Calculated properties

| Compound | Theory | Calculated lowest direct bandgap [eV] | Calculated electronic band gap Eg with SOC included [eV] | Density ρ [g/cm3] | Energy above the convex hull of competing phases [meV atom⁻¹] | experiment |
|---|---|---|---|---|---|---|
| 3R-AgO2Sc | HSE06 | 4.16 | 3.53 | 5.54 | -28 | optical gap 3.8 eV (powder, diffuse reflectance) |